First-principles data

We ran MN15-L on CsTlIn2Cl4 in P2/m, No. 10 (remark: doubtful) and found that its electron band mass is 0.45 m_e.
When MnGeO2 in Cmc21 (-1% biaxial strain in the (010) plane) is calculated with hybrid DFT (HSE06), the calculated band gap is 2.5 eV.
Experimentally, SrFeO3 (Pm-3m) has a saturation moment per atom of 0.7 μB (in a saturating field, 4 K, pulsed-field magnetization along [111]). We ran rSCAN on perovskite SrFeO3 and found that its net spin moment is 0.8 μB per atom.
We ran DFT-PBEsol on Ca2Au2AsSb in P3m1, No. 156 (+1% biaxial strain parallel to (0001)) and found that its density of states N(E) averaged over approximately EF ± 0.2 eV is 0.064 states/eV per atom, its strain energy per atom is 2.259 meV atom⁻¹ and its average in-plane normal stress (+ tensile, − compressive) is 1.558 GPa.
When W2Ga3 in P-1, No. 2 (with the lattice vectors of V2Ga3) is calculated with DFT (r2SCAN), the calculated band gap is 0.0 eV.
When Ca3Mg3In2Ga in P-62m, No. 189 is calculated with r2SCAN+SOC (remark: doubtful), the density of states N(E) averaged over approximately EF ± 0.2 eV is 0.485 states/eV per atom.
We ran DFT (r2SCAN) on Y2FeAu in P4/mmm, No. 123 (+0.75% biaxial strain parallel to (001)) (remark: doubtful) and found that its average volume per atom is 22 Å³/atom.
When RaSnF6 in R-3, No. 148 is calculated with DFT-PBEsol, the average volume per atom is 15 Å³/atom.